Task: estimate the PBEsol result for cubic YTiFe4 in #216 (remark: doubtful).
Answer: density 7.174 g/cm³, mean distance to the nearest neighbour 2.583 Å, lattice constant a 6.934 Å and mean distance from the Ti site to its 16 nearest neighbours 2.906 Å

Q: What does PBE give for CaC2-I in #139?
A: The density is 2.194 g/cm³, the mean distance to the nearest neighbour is 1.697 Å, the lattice constant a is 3.895 Å, the lattice constant c is 6.398 Å and the mean distance from the Ca site to its 10 nearest neighbours is 2.774 Å.
In the lab, it shows a density of 2.22 g/cm³ (tetragonal, 298 K) and a = 3.87, c = 6.37 Å (C11, CaC2 type, form stable below 480 C).

Q: What does PBEsol give for trigonal Sn2Ge5C in #156?
A: The density is 5.587 g/cm³, the mean distance to the nearest neighbour is 2.382 Å, the lattice constant a is 3.976 Å, the lattice constant c is 13.30 Å and the mean distance from the C site to its 4 nearest neighbours is 2.308 Å.

Task: estimate the PBE result for orthorhombic Cd2SnO4 in #55.
Answer: density 7.265 g/cm³, mean distance to the nearest neighbour 2.162 Å, lattice constant a 5.662 Å, lattice constant b 10.13 Å, lattice constant c 3.248 Å and shortest distance from Sn to another atom 2.085 Å
Experiment gives it a = 5.546, b = 9.888, c = 3.193 Å (diffraction, on the paper's own axes).

Q: What does PBEsol give for thiospinel CoNi2S4 (under biaxial strain of -1.2% in the (001) plane)?
A: The density is 5.205 g/cm³, the mean distance to the nearest neighbour is 2.132 Å, the shortest distance from Co to its first shell of neighbours is 2.089 Å, the longest distance from Co to its first shell of neighbours is 2.089 Å and the strain normal to the (001) plane is 0.924 %.

Q: What does PBE give for monoclinic SnGeO3 in #15?
A: The density is 5.155 g/cm³, the mean distance to the nearest neighbour is 1.854 Å, the lattice constant a is 11.07 Å, the lattice constant b is 10.04 Å, the lattice constant c is 5.724 Å and the β of the conventional cell is 104.1 °.

Task: estimate the PBEsol result for tetragonal In2AlP2As in #119.
Answer: density 4.456 g/cm³, mean distance to the nearest neighbour 2.484 Å, lattice constant a 4.104 Å, lattice constant c 17.41 Å and mean distance from the Al site to its 4 nearest neighbours 2.405 Å

Q: What does PBE give for Ti3InN4 in Pm-3m?
A: The density is 6.195 g/cm³, the mean distance to the nearest neighbour is 2.192 Å, the lattice constant a is 4.385 Å and the mean distance from the In site to its 6 nearest neighbours is 2.192 Å.

Q: What does PBEsol give for lacunar spinel V4GaS8 in #216 (under biaxial strain of -0.8% in the (110) plane)?
A: The density is 4.045 g/cm³, the mean distance to the nearest neighbour is 2.283 Å, the shortest distance from V to its first shell of neighbours is 2.286 Å, the longest distance from V to its first shell of neighbours is 2.493 Å and the strain normal to the (110) plane is 0.482 %.

Task: estimate the PBE result for monoclinic GaAlNAs in #6.
Answer: density 4.652 g/cm³ and mean distance to the nearest neighbour 2.107 Å

Q: What does PBEsol give for AsSbSeTe2 in Imm2?
A: The density is 6.616 g/cm³, the mean distance to the nearest neighbour is 2.926 Å, the lattice constant a is 4.215 Å, the lattice constant b is 5.979 Å, the lattice constant c is 21.14 Å and the mean distance from the As site to its 6 nearest neighbours is 2.956 Å.

Task: estimate the r²SCAN result for orthorhombic W2TiVSe8 in #35.
Answer: density 6.978 g/cm³, mean distance to the nearest neighbour 2.450 Å, lattice constant a 8.671 Å, lattice constant b 8.720 Å, lattice constant c 6.913 Å and mean distance from the Se site to its 3 nearest neighbours 2.515 Å

Q: What does PBE give for orthorhombic Mn4O5 in #63 (remark: not the ground state)?
A: The density is 5.319 g/cm³, the mean distance to the nearest neighbour is 2.013 Å, the lattice constant a is 2.990 Å, the lattice constant b is 9.948 Å, the lattice constant c is 12.58 Å and the mean distance from the Mn site to its first shell of neighbours is 2.127 Å.

Q: What does LDA give for monoclinic YScTa2O8 in #3?
A: The density is 7.443 g/cm³, the mean distance to the nearest neighbour is 1.953 Å, the lattice constant a is 4.964 Å, the lattice constant b is 5.482 Å, the lattice constant c is 5.129 Å and the β of the conventional cell is 94.50 °.

Q: What does PBE give for rhombohedral La2AlRuO6 in #148?
A: The density is 7.000 g/cm³, the mean distance to the nearest neighbour is 2.031 Å, the lattice constant a is 5.593 Å, the lattice constant c is 13.19 Å and the mean distance from the La site to its 6 nearest neighbours is 2.571 Å.

Q: What does PBE give for CsCuI3 in P63/mmc?
A: The density is 4.922 g/cm³, the mean distance to the nearest neighbour is 3.072 Å, the lattice constant a is 8.015 Å, the lattice constant c is 7.001 Å and the mean distance from the I site to its 2 nearest neighbours is 2.838 Å.

Task: estimate the PBE result for cubic K4SnS4 in #215 (under biaxial strain of -1.5% in the (001) plane).
Answer: density 2.398 g/cm³, mean distance to the nearest neighbour 2.787 Å, shortest distance from Sn to its first shell of neighbours 2.430 Å, longest distance from Sn to its first shell of neighbours 2.430 Å and strain normal to the (001) plane 1.082 %

Q: What does PBEsol give for spinel CdIn2S4?
A: The density is 4.892 g/cm³, the mean distance to the nearest neighbour is 2.550 Å, the lattice constant a is 10.85 Å and the mean distance from the Cd site to its 4 nearest neighbours is 2.523 Å.
Measurements on CdIn2S4 (Fd-3m) find a density of 4.93 g/cm³ (spinel) and a = 10.86 Å (spinel).

Q: What does r²SCAN give for skutterudite IrP3 in Im-3?
A: The density is 7.280 g/cm³, the mean distance to the nearest neighbour is 2.268 Å, the lattice constant a is 8.043 Å and the mean distance from the P site to its 4 nearest neighbours is 2.323 Å.
When IrP3 (Im-3) is measured, the density is 7.36 g/cm³ (skutterudite, 298 K, X-ray density) and a = 8.015 Å (skutterudite, 298 K).

Q: What does r²SCAN give for CoAl in P213?
A: The density is 5.996 g/cm³, the mean distance to the nearest neighbour is 2.358 Å, the lattice constant a is 4.566 Å and the mean distance from the Co site to its 7 nearest neighbours is 2.447 Å.
In experiments on CoAl (cubic, Pm-3m), the density is 6.04 g/cm³ (theoretical density).

Q: What does PBEsol give for orthorhombic In3PAs2 in #44?
A: The density is 5.331 g/cm³, the mean distance to the nearest neighbour is 2.579 Å, the lattice constant a is 4.256 Å, the lattice constant b is 12.77 Å, the lattice constant c is 6.018 Å and the mean distance from the In site to its 4 nearest neighbours is 2.607 Å.

Q: What does LDA give for NiCo2Si2 in P3m1?
A: The density is 6.844 g/cm³, the mean distance to the nearest neighbour is 2.253 Å, the lattice constant a is 3.723 Å, the lattice constant c is 4.703 Å and the mean distance from the Si site to its first shell of neighbours is 2.390 Å.

Task: estimate the PBEsol result for orthorhombic Ba2GeO4 in #62.
Answer: density 5.884 g/cm³, mean distance to the nearest neighbour 1.999 Å, lattice constant a 7.537 Å, lattice constant b 5.882 Å, lattice constant c 10.47 Å and mean distance from the Ge site to its 4 nearest neighbours 1.768 Å
In the lab, Ba2GeO4 (orthorhombic, Pnma) shows a density of 5.71 g/cm³.

Q: What does rev-vdW-DF2 give for cubic SnO in #216?
A: The density is 5.549 g/cm³, the mean distance to the nearest neighbour is 2.357 Å, the lattice constant a is 5.443 Å and the shortest distance from Sn to another atom is 2.357 Å.
In experiments on SnO (tetragonal, P4/nmm), the density is 6.446 g/cm³.

Task: estimate the PBE result for tetragonal FeNbO4 in #119 (remark: not the ground state).
Answer: density 4.632 g/cm³, mean distance to the nearest neighbour 1.992 Å, lattice constant a 3.880 Å, lattice constant c 10.13 Å and mean distance from the Fe site to its 6 nearest neighbours 2.059 Å

Task: estimate the PBEsol result for monoclinic Ta2CrC3 in #12.
Answer: density 12.15 g/cm³, mean distance to the nearest neighbour 2.122 Å, lattice constant a 13.30 Å, lattice constant b 3.108 Å, lattice constant c 6.074 Å and β of the conventional cell 101.7 °

Q: What does r²SCAN give for cubic CsInMoS4 in #216?
A: The density is 2.045 g/cm³, the mean distance to the nearest neighbour is 2.658 Å, the lattice constant a is 11.53 Å and the mean distance from the In site to its 4 nearest neighbours is 2.799 Å.

Task: estimate the PBE result for simple cubic Sn.
Answer: density 6.690 g/cm³, mean distance to the nearest neighbour 3.089 Å, lattice constant a 3.089 Å and mean distance from the Sn site to its 3 nearest neighbours 3.089 Å
As measured, Sn (β (white, body-centred tetragonal), I41/amd) has a density of 7.29 g/cm³.

Q: What does PBEsol give for monoclinic Ge6C5 in #12?
A: The density is 6.474 g/cm³, the mean distance to the nearest neighbour is 2.118 Å, the lattice constant a is 5.444 Å, the lattice constant b is 9.214 Å, the lattice constant c is 5.429 Å and the β of the conventional cell is 110.9 °.

Q: What does PBE give for tetragonal SrPd2As2 in #123?
A: The density is 7.223 g/cm³, the mean distance to the nearest neighbour is 2.736 Å, the lattice constant a is 4.326 Å, the lattice constant c is 5.532 Å and the mean distance from the Sr site to its 16 nearest neighbours is 3.428 Å.

Q: What does r²SCAN give for monoclinic AlLuTa2O8 in #3?
A: The density is 8.449 g/cm³, the mean distance to the nearest neighbour is 1.936 Å, the lattice constant a is 4.747 Å, the lattice constant b is 5.648 Å, the lattice constant c is 5.072 Å and the β of the conventional cell is 90.95 °.

Q: What does PBE+D3(BJ) give for monoclinic WNbTe4 in #11?
A: The density is 8.808 g/cm³, the mean distance to the nearest neighbour is 2.767 Å, the lattice constant a is 6.457 Å, the lattice constant b is 3.489 Å, the lattice constant c is 13.21 Å and the β of the conventional cell is 94.11 °.